Simulation summary

When hexagonal TiAg [P-6m2, hexagonal] (1/1 superlattice) is calculated with PET-OMat-S (machine-learned potential), the volume is 17 Å³ per atom. Measurements on TiAg (P4/mmm) find a volume of 17.17 Å³/atom (diffraction). When orthorhombic MoZrTa2Si2 [Fmm2, orthorhombic] is calculated with GGA-PBEsol, the volume is 16 Å³ per atom. We ran r²SCAN on monoclinic Zn2Si2PAs3 [C2, monoclinic] ((001) in-plane biaxial strain of +3%) and found that its volume is 22 Å³ per atom. When tetragonal IrNi [P4/mmm, tetragonal] is calculated with GGA-PBEsol, the volume is 12 Å³ per atom.